Computed values

Calculations on Ti4IrNi3Si4 (Pm, no. 6) with r²SCAN yield a computed band gap of 0.00 eV. With HSE, we obtain for SrTiN2 (P4/nmm) (at 20 GPa) a computed band gap of 1.66 eV. In the lab, SrTiN2 (P4/nmm) at ambient pressure shows a band gap of 1.63 eV (polycrystal, optical absorption edge). Calculations on SrCd2As2 (P-3m1, no. 164) with r²SCANh yield a computed band gap of 1.24 eV. With HSEsol, we obtain for BNbC2 (P6_3mc, no. 186) a computed band gap of 0.00 eV. With GGA-PBE, we obtain for CoAuSi2 (Pmn2_1, no. 31) a computed band gap of 0.00 eV. Calculations on YAl2N3 (P-3m1, no. 164) with HSE yield a computed band gap of 1.70 eV. Calculations on LiLaSn2O6 (I-42m, no. 121) with r²SCAN yield a computed band gap of 2.95 eV. With GGA-PBEsol, we obtain for TiRuO3 (R3c) (at 5 GPa) a computed band gap of 0.30 eV.